DFT results

FePt in Pm-3m; DFT-PBE (remark: not the ground state); volume: 14.3 Å³/atom [expt.: FePt (P4/mmm): volume 13.80 Å³/atom (diffraction)]
Heusler TmAu2In; PBE+U; volume: 21.8 Å³/atom [expt.: volume 20.14 Å³/atom (diffraction)]